First-principles data

PtPd3Te5Se3 (P1)
functional: r²SCAN+D3(BJ)
calculated band gap: 0.00 eV

Fe2Co4Si3Ge (Pmm2)
functional: PBEsol+DMFT
calculated band gap: 0.00 eV

(11-20)-oriented LiAuH2 surface (R-3m), 14.1 Å slab
functional: HSE06
remark: doubtful: the k-points may have missed a band edge, or a crossing of bands
calculated band gap: 1.48 eV

MoSSe (Pnnm), two-dimensional crystal, 2-layer-thick film
functional: HISS+SOC
calculated band gap: 1.97 eV
lab value: MoSSe (P3m1): optical gap = 1.78 eV (film, 1 layer, 0 K, photoluminescence of the neutral exciton)

Ta4W3 (Cm)
functional: HSEsol
calculated band gap: 0.00 eV

Rh5Al, (101) film, about 11 Å thick ({331} on the underlying cubic axes), with Co for the outermost Rh
functional: HSE06
calculated band gap: 0.00 eV

CrAl (Imma), (110) surface, 6.1 Å film
functional: r²SCAN
remark: doubtful
calculated band gap: 0.00 eV

TiNb2Ga2, (100)-oriented film, thickness ≈ 14 Å, indices referred to the ordered cell, Ge substituted for the outermost Ga
functional: PBEsol
calculated band gap: 0.00 eV

(100)-oriented Gd2S3-type scandium oxide surface (Pnma), 11.2 Å slab
functional: HISS
calculated band gap: 5.09 eV
lab value: bulk Sc2O3 (Ia-3): band gap = 5.9 eV (single crystal)

Nb3Au2, (110) film, about 10 Å thick, with Ta for the outermost Nb
functional: HSE06
calculated band gap: 0.00 eV

platinum ditelluride (P63mc), two-dimensional crystal, 1L
functional: HISS+SOC
calculated band gap: 0.73 eV
lab value: PtTe2 (1T monolayer, P-3m1): band gap = 0.51 eV (monolayer, film, scanning tunneling spectroscopy)

(001)-oriented Mn6FeCo5 surface (Immm), 17.8 Å slab
functional: r²SCAN
calculated band gap: 0.00 eV

(10-10)-oriented Ca3MnGa3Ge2 surface (P-62m), 18.1 Å slab
functional: HISS
calculated band gap: 0.00 eV

Ag3CuAl2, (110) film, about 9 Å thick (on the ordered crystal's own axes)
functional: PBEsol
calculated band gap: 0.00 eV

(100)-oriented TiVN surface (P21/c), 10.0 Å slab
functional: LDA
calculated band gap: 0.00 eV

Mn2Ga2Si, (0001)-oriented film, thickness ≈ 10 Å, indices referred to the ordered cell, Pb substituted for the outermost Ga
functional: HSEsol
calculated band gap: 0.00 eV

Cd4ZnS5 (R3m)
functional: HSE06
calculated band gap: 2.19 eV

(010)-oriented Ga4P3Sb surface (Cm), 4.0 Å slab
functional: HISS+SOC
calculated band gap: 2.56 eV

Ni2AgIn (P-3m1)
functional: HSE06
calculated band gap: 0.00 eV

(100)-oriented dicobalt boride surface (I4/mcm), 9.8 Å slab
functional: HISS
calculated band gap: 0.00 eV
lab value: bulk Co2B (I4/mcm): band gap = 0 eV (a metal, no gap)

(110)-oriented Zr5In3 surface (Fmmm), 10.2 Å slab
functional: HSE12
calculated band gap: 0.00 eV

TiV3 (Cmcm)
functional: HSE06
calculated band gap: 0.00 eV

Y2Pt6Al, (001) film, about 12 Å thick (on the ordered crystal's own axes), with Cu for the outermost Pt
functional: AM05
calculated band gap: 0.00 eV

CuAgAs2O4 (P1)
functional: B1WC
calculated band gap: 3.32 eV